Calculated properties

At the TASK level, triclinic CsSe<sub>3</sub> (P-1, #2) (ε_[001] = +0.8%, uniaxial) shows a calculated smallest direct gap of 1.617 eV.
At the DFT (LDA) level, CdZn3O4 (P-4m2) shows a calculated smallest direct gap of 0.414 eV. When CdZn3O4 (alloy, P63mc) is measured, the band gap is 2.46 eV (film, near-band-edge luminescence).
According to evGW0@r2SCAN, rhombohedral La<sub>2</sub>PbI<sub>2</sub> (R-3m, #166) (+1% equibiaxial strain in (001)) has a calculated smallest direct gap of 1.121 eV and a median energy of the optical transitions of 2.886 eV.
At the PBEsol+D3 level, tetragonal MgPbP<sub>2</sub> (I-42d, #122) shows a calculated smallest direct gap of 0.419 eV.